Calculated properties

crystal, symmetry, functional, volume per atom [Å^3/atom], measured
HfZrS4, "C2/m, No. 12", PBE+D3(BJ), 21.7, -
MgSiAs2 (magnesium silicon arsenide), "P3m1, No. 156", PET-OMat-S (machine-learned potential), 24.7, -
Pt6GeGaSi, "P-6, No. 174", PET-MAD-S 1.6 (machine-learned potential), 15.1, -
BaSr2Sn3O9, "P-3m1, No. 164", PBE+D3(BJ), 14.2, -
CoMnP2, "Pmn21, No. 31", PET-OMat-S (machine-learned potential), 11.5, -
CdZnTe2, "P3m1, No. 156", GGA-PBE, 33.7, -
Al4As3P, "Pm-3m, No. 221", PET-OMat-S (machine-learned potential), 18.0, -
Sc2Se3, Pnma, GGA-PBE, 21.3, -
SnGe2Se3, "P3m1, No. 156", GGA-PBEsol, 23.2, -
NbS2 (niobium disulfide), "P63/mmc, No. 194", PBE+D3(BJ), 18.1, -
dhcp Co, P63/mmc, PET-OMat-S (machine-learned potential), 10.8, "Co (Fm-3m): volume = 11.13 Å³/atom (291 K, diffraction)"
MgPb4SnSe4S2, "P2/m, No. 10", GGA-PBE, 27.2, -
MgZnSi2O6, "Cm, No. 8", MACE-MPA-0 (machine-learned potential), 10.9, -
HfTiSi8C10, Cm, MACE-MPA-0 (machine-learned potential), 11.3, -
HfTe2 (hafnium ditelluride), "Fd-3m, No. 227", GGA-PBEsol, 29.5, -
HfZrW4, "F-43m, No. 216", GGA-PBE, 18.6, -
hexagonal tungsten mononitride, "P-6m2, No. 187", PET-MAD-S 1.6 (machine-learned potential), 10.1, volume = 10.23 Å³/atom (diffraction)
hcp nickel, -, EAM (force field), 10.9, Ni (Fm-3m): volume = 10.94 Å³/atom (diffraction)
BaPbTiSnO6, "Imm2, No. 44", GGA-PBE, 15.1, -
ferroelectric lithium niobate, "R3c, No. 161", SevenNet-0 (machine-learned potential), 11.1, "volume = 10.62 Å³/atom (293 K, diffraction)"
LaMnSi2, "Cmcm, No. 63", PET-OMat-S (machine-learned potential), 18.6, "volume = 18.86 Å³/atom (293 K, diffraction)"
FeTeS, Pmn21, SevenNet-l3i5 (machine-learned potential), 17.0, -
GaAl3N4, Pm, PET-OMat-S (machine-learned potential), 10.9, -
HfTi2N3, "I4/mmm, No. 139", GGA-PBE, 10.5, -
TaNbAsP, Imm2, GGA-PBEsol, 16.3, -
LuCuAuIn, "F-43m, No. 216", r²SCAN, 18.8, -
Si (silicon), -, r²SCAN, 20.1, "volume = 20.02 Å³/atom (298 K, diffraction)"
Al2AsN, "Cm, No. 8", r²SCAN, 15.6, -
WHf2MoSe8, Pmm2, PBE+D3(BJ), 21.6, -
Cd2Zn4S3Te3, "Cm, No. 8", r²SCAN, 25.7, -
Li6CdCl8, "Fm-3m, No. 225", PBEsol+D3(BJ), 17.2, -
SnGeSi2O8, "P3, No. 143", rigid-ion Morse (force field), 19.1, -